Simulation summary

We ran DFT (PBE) on rock-salt silver(I) chloride (Fm-3m) and found that its hole effective mass m_h* harmonically averaged over directions is 0.733 m0. We ran MACE-MPA-0 (machine-learned potential) on delafossite AgTaN2 ((0001)-plane biaxial strain: +2%) and found that its cell volume per atom is 14.2 Å3/atom. When InSc2F9 (Cmmm) is calculated with PET-MAD-S 1.6 (machine-learned potential) (remark: without LO-TO splitting), the highest optical phonon frequency at Γ is 637 cm^-1. We ran DFT (PBE) on Ga3NPAs (P3m1) ((11-20)-plane biaxial strain: +2.4%) and found that its cell volume per atom is 19.2 Å3/atom. When CuSO4 (F-43m) is calculated with DFT (PBE), the cell parameter a is 7.910 Å, the calculated density is 2.142 g cm⁻³ and the ⟨d_NN⟩ is 1.560 Å. Experiment gives CuSO4 (chalcocyanite, Pnma) a density of 3.902 g/cm³ (synthetic, from X-ray cell). We ran PBE+D3 on MgZn4CdTe6 (C2) and found that its hole effective mass m_h* harmonically averaged over directions is 0.217 m0. When a nanosheet of YI3 (yttrium(III) iodide) is calculated with PW91, the valence band maximum below the vacuum level is 6.39 eV. We ran r2SCAN meta-GGA on Ta5Pt3Si8 (Pm) and found that its ΔE_f is -0.38 eV atom⁻¹. We ran DFT (PBEsol) on BaFe2NbO6 (R3) and found that its density of states within about 0.2 eV of the Fermi energy is 0.738 states/eV per atom, its near-E_F spin polarization is 21.43 % and its maximum local spin moment is 3.506 μB. When BaFe2S3 (Cmcm) is calculated with PET-OMat-S (machine-learned potential), the cell volume per atom is 21.0 Å3/atom. When MoOBr (F-43m) is calculated with DFT (PBE) (remark: not the ground state), the calculated density is 4.704 g cm⁻³, the ⟨d_NN⟩ is 2.292 Å, the cell parameter a is 10.27 Å and the average distance from the O site to its 3 nearest neighbors is 2.070 Å. We ran EAM (force field) on TiW2AlCo8 (P3m1) and found that its polycrystalline shear modulus in the Voigt-Reuss-Hill approximation is 60.21 GPa, its Young's modulus (Voigt–Reuss–Hill average) is 162.4 GPa, its elastic constant C11 is 274.4 GPa, its elastic constant C12 is 134.0 GPa, its elastic constant C13 is 128.6 GPa and its elastic constant C33 is 279.5 GPa. When body-centered cubic barium metal is calculated with PW91, the bulk elastic modulus is 9 GPa. In the lab, it shows a bulk modulus of 10.3 GPa (300 K). We ran Tersoff (force field) on wurtzite GaN (P63mc) (+1.6% biaxial strain in the (10-10) plane) (remark: without LO-TO splitting) and found that its highest optical phonon frequency at Γ is 771 cm^-1. Experiment gives unstrained GaN (P63mc) a highest zone-centre phonon of 692 cm⁻¹ (300 K, inelastic x-ray scattering). When CoCuZn4Hg4 (Cmm2) (-1.2% [100] uniaxial strain) is calculated with SevenNet-0 (machine-learned potential), the ΔE vs. the undeformed cell is 0.520 meV/atom and the uniaxial tensile stress (negative in compression) is -0.690 GPa. We ran DFT (PBE) on VC (vanadium monocarbide) (P63/mmc) and found that its density of states within about 0.2 eV of the Fermi energy is 0.689 states/eV per atom and its ⟨v_F⟩ is 3.663 10⁵ m/s. We ran WC on WMnB8 (P2/m) and found that its magnetization M is 0.06 μB/atom. We ran rVV10 on Cu (copper) (Fm-3m) and found that its elastic constant C44 is 75.17 GPa, its ν_VRH is 0.343, its polycrystalline longitudinal sound velocity is 4.821 km/s, its polycrystalline transverse sound velocity is 2.358 km/s and its θ_D from elastic constants is 342.7 K. Experiment gives it a C44 of 75.8 GPa (fcc, single crystal, listed beside 0 K calculations), a Poisson's ratio of 0.36 (>99.95% purity), a longitudinal speed of sound of 5.01 km/s (approximate), a transverse speed of sound of 2.27 km/s (approximate) and a Debye temperature of 315 K (3-layer polytype, calorimetric, Debye curve fitted where Cm = half of 3R). We ran revPBE on ScGaO3 (R3c) and found that its cell volume per atom is 11.1 Å3/atom. We ran r2SCAN meta-GGA on Ti2AlN MAX phase ((10-10)-plane biaxial strain: -0.5%) and found that its density of states within about 0.2 eV of the Fermi energy is 0.443 states/eV per atom. When ordered Ge0.25Si0.75 (R3m) ((0001)-plane biaxial strain: -1%) is calculated with DFT-LDA, the lowest ω_opt(Γ) (< 0 if imaginary) is 94.26 cm^-1. When NbWFe2Ga4Ge4 (I-42m) is calculated with DFT (PBEsol) (remark: not the ground state), the density of states within about 0.4 eV of the Fermi energy is 0.607 states/eV per atom, the near-E_F spin polarization is -18.08 % and the maximum local spin moment is 1.738 μB. When antiperovskite Na3OCl is calculated with GW (G0W0@PBEsol), the calculated band gap is 4.13 eV. When PbSi5C2Ge4 (Pm) (lattice parameters set to SnSi5C2Ge4 values) is calculated with DFT (PBEsol), the ⟨d_NN⟩ is 2.155 Å and the average distance from the Pb site to its 6 nearest neighbors is 2.913 Å. We ran r2SCAN meta-GGA on SnPb3Te4 (Pm-3m) and found that its calculated lowest direct bandgap is 0.293 eV. When GeSb2Se4 (I-4m2) (under 1.5 GPa) is calculated with DFT (PBEsol), the relative volume variation is -2.417 %. When GeZr2O6 (C2) is calculated with MACE-MPA-0+D3(BJ) (machine-learned potential) (remark: without LO-TO splitting), the highest optical phonon frequency at Γ is 832 cm^-1. When BeCd3S3Se (R3m) is calculated with RPBE, the ΔE_f is -0.58 eV atom⁻¹. We ran PBE+U on SrNi2Mn2O8 (R-3) and found that its cell volume per atom is 12.0 Å3/atom. When Ti2Nb3C2N3 (R3m) (at 6 GPa) is calculated with r2SCAN meta-GGA, the cell parameter a is 3.075 Å, the c is 37.76 Å, the calculated density is 7.097 g cm⁻³, the ⟨d_NN⟩ is 2.147 Å and the average distance from the Ti site to its 6 nearest neighbors is 2.138 Å. We ran DFT (PBE) on ordered BaZr0.5Ti0.5O3 (Fm-3m) and found that its cell volume per atom is 14.0 Å3/atom. When a nanosheet of MnI2 (manganese iodide) (+2% uniaxial strain along the shortest lattice vector) is calculated with MS2, the electron affinity is 3.68 eV.